First-principles data

At the SevenNet-l3i5 (machine-learned potential) level, tetragonal C2Co4CuFeSc2 (I4/mmm) shows a modulus of rigidity (Hill average) of 64.60 GPa, a Hill Young's modulus EH of 170.5 GPa, a max. Γ phonon freq. (computed cell) of 626.4 cm⁻¹, a Poisson's ratio (Voigt–Reuss–Hill average) of 0.320, a longitudinal acoustic velocity (polycrystalline average) of 5.952 km/s and a shear sound speed (polycrystalline) of 3.066 km/s.

According to HSE, trigonal KLuS2 (P-3m1) has an average volume per atom of 25 Å3/atom. Experimentally, KLuS2 (R-3m) has a volume of 24.61 Å³/atom (301 K, diffraction).

According to PET-OMAD-S (machine-learned potential), triclinic As3Ga2In4PSb2 (P1) has an average volume per atom of 28 Å3/atom.

According to LDA, CaSeO4 (I41/a) has a ΔHf of -2.0 eV/atom. Experiment gives CaSeO4 (phase not stated) a formation enthalpy of -265.25 kcal/mol (298 K).